Within r2SCAN + spin-orbit coupling, CaGa2Br8 (C2/m, no. 12) is found to have a bandgap (r2SCAN, SOC included) of 3.44 eV. FrAgO (I4/mmm, no. 139) was studied in r2SCAN + spin-orbit coupling, where its bandgap (r2SCAN, SOC included) equals 1.60 eV. Within r2SCAN + spin-orbit coupling, C4H8Br4STe (P-1, no. 2) is found to have a bandgap (r2SCAN, SOC included) of 2.05 eV. Within r2SCAN + spin-orbit coupling, Na8OI3Br3 (R-3m, no. 166) is found to have a bandgap (r2SCAN, SOC included) of 3.17 eV. NbO2F (Imma, no. 74) was studied in r2SCAN + spin-orbit coupling, where its bandgap (r2SCAN, SOC included) equals 2.50 eV. As measured, NbO2F (alloy, Pm-3m) has a band gap of 3.1 eV (diffuse reflectance). KPb2SbCl8 (P2/m, no. 10) was studied in r2SCAN + spin-orbit coupling, where its bandgap (r2SCAN, SOC included) equals 2.18 eV. Within r2SCAN + spin-orbit coupling, Bi6GaNb3O18 (P1, no. 1) is found to have a bandgap (r2SCAN, SOC included) of 2.80 eV. rocksalt YN (Fm-3m, no. 225) was studied in r2SCAN + spin-orbit coupling, where its bandgap (r2SCAN, SOC included) equals 0.56 eV. As measured, it has a band gap of 1.5 eV.